First-principles data

Within PBE+D2, a (001) slab of GaAl2 (I4/mmm, no. 139) (11.7 Å film) (remark: doubtful: it includes the strain energy of another functional's geometry) is found to have a surface formation energy of 1.22 J/m².
wurtzite GaAs (P63mc) was studied in r2SCAN+rVV10, where its cell volume per atom equals 22.5 Å3/atom. When GaAs (F-43m) is measured, the volume is 22.59 Å³/atom (diffraction).
TaNbCN (P3m1, no. 156) was studied in PBEsol, where its average DOS within approximately ±0.4 eV of the Fermi level equals 0.372 states/eV per atom.
Within HSE06, P substituting for S in a sheet of MoSTe (14.3% P) (remark: doubtful) is found to have an ionisation energy of 4.73 eV.
Ni3Sn2Sb2 (C2/m, no. 12) was studied in PBEsol, where its cell volume per atom equals 17.8 Å3/atom.
Co2B (I4/mcm) was studied in SevenNet-l3i5 (machine-learned potential), where its formation energy per atom equals -0.28 eV per atom.
WMo3Te4SSe3 (Pm) was studied in HSE06@PBE, where its theoretical energy band gap equals 1.24 eV.
Within PBE, a (11-20) slab of niccolite (nickel arsenide) (3.6 Å film) (remark: doubtful: it includes the strain energy of another functional's geometry) is found to have a surface formation energy of 0.57 J/m².
In3Al2GaN6 (C2/m, no. 12) was studied in PET-OMat-S (machine-learned potential), where its cell volume per atom equals 10.9 Å3/atom.
NbWS4 (Cm, no. 8) was studied in r2SCAN+D3(BJ), where its lattice constant a equals 12.22 Å, its lattice parameter b equals 3.255 Å, its cell length c equals 5.650 Å, its density equals 6.061 g/cm3, its avg. NN distance r_NN equals 2.416 Å and its angle β between the conventional lattice vectors a and c equals 98.97 °.
PdAuAg2 (Pmm2, no. 25) was studied in PBEsol, where its lattice constant a equals 2.832 Å, its lattice parameter b equals 4.682 Å and its cell length c equals 4.860 Å.
Within PET-OMAD-S (machine-learned potential), a neutral vacancy on the nitrogen sublattice in δ′-niobium nitride (36-atom cell, N-rich) is found to have an energy of formation of 2.37 eV.
The (11-20) surface of Mg3STe2 (P-3m1) (6.0 Å film) was studied in HSE06, where its theoretical lowest direct bandgap equals 0.680 eV.
Within PBE+D3(BJ), an antimony substitutional on tungsten (site 2 of 2) in W3HfS8 (P-6m2, no. 187) (1 in 9) is found to have a lattice constant a of 3.291 Å, a cell length c of 24.04 Å, a mean dopant–neighbour distance over the 6 closest atoms of 2.623 Å and a ΔV_atom/V_atom of 2.936 %.
Within r2SCAN+rVV10, Cs2TiCl3Br3 (R3m, no. 160) is found to have a compression modulus of 15 GPa.
Within MACE-MPA-0 (machine-learned potential), Mg substituting for Ag in chalcopyrite AgGaS2 (I-42d) (1 in 8) is found to have a ΔE_sub of -1.96 eV.